CaRbSbI6 (P312, #149) | MACE-MPA-0 (machine-learned potential) | ΔEf -1.2 eV per atom
NiGe (Pmmn, #59) | PBEsol+DMFT | calculated VBM–CBM gap 0.0 eV
Sn2PbSrO6 (Imm2, #44) | HSE06 hybrid DFT | atomic volume 13 Å3/atom
In2B3N5 (I-4m2, #119) | PET-OMat-S+D3(BJ) (machine-learned potential) (remark: without LO-TO splitting) | highest Γ-point phonon frequency 1035 cm-1
VMo2HfC4 (I4/mmm, #139), keeping the HfNb2VC4 lattice | r2SCAN+D3(BJ)-ATM+SOC | calculated VBM–CBM gap 0.0 eV
ZnPtHf (Cmcm, #63) | SevenNet-l3i5 (machine-learned potential) | ΔEf -0.9 eV per atom
AlGeP (P3m1, #156) | HSE06 hybrid DFT | calculated VBM–CBM gap 1.3 eV
Ba2Rh (P63mc) | DFT (PBEsol) | bulk resistivity × MFP, basal plane 31.40 10⁻¹⁶ Ω m² | c-axis resistivity scaling figure of merit (ρ0λ) 21.11 10⁻¹⁶ Ω m² | Voigt-Reuss-Hill Poisson ratio ν_VRH 0.297 | longitudinal wave speed cL in a polycrystal 1.974 km/s | isotropic aggregate VS 1.062 km/s | ΘD (elastic) 103.5 K
Ga3PAs2 (I-4m2, #119), biaxial ε∥ = +1.2%, (001) plane | HSE06 hybrid DFT | calculated Eg (direct) 1.610 eV
A15 V3Ga (Pm-3n), +3% biaxial strain in the (001) plane, other dimensions held | r2SCAN meta-GGA | electronic density of states near the Fermi level (within about 0.2 eV) 1.675 states/eV per atom | E_strain 25.85 meV per atom | mean biaxial stress (tension positive) 9.859 GPa
MoCaSr2O6 (C2/m, #12) | SevenNet-0+D3(BJ) (machine-learned potential) | lowest q = 0 optical phonon frequency ν_opt (minus sign if imaginary) 69.10 cm-1
ordered Hf0.25Zr0.75B (Cm, #8) | r2SCAN meta-GGA | lowest q = 0 optical phonon frequency ν_opt (minus sign if imaginary) 128.7 cm-1
ScFrS2 (P6_3/mmc, #194) | DFT (PBEsol) | lowest q = 0 optical phonon frequency ν_opt (minus sign if imaginary) 37.81 cm-1 | direction-averaged optical dielectric constant 6.400 | direction-averaged n(0) 2.530 | birefringence Δn (ne − no) -0.157
SnLiBr3 (P2_1/m, #11) | r2SCAN+D3(BJ)-ATM | atomic volume 31 Å3/atom
In2Ba2O5 (P4/mmm, #123) | DFT (PBEsol) | atomic volume 16 Å3/atom [experimental value: In2Ba2O5 (Ima2): volume 16.97 Å³/atom (diffraction)]
ordered W0.5Mo0.5Al5 (P312, #149) | WC | electronic density of states near the Fermi level (within about 0.4 eV) 0.183 states/eV per atom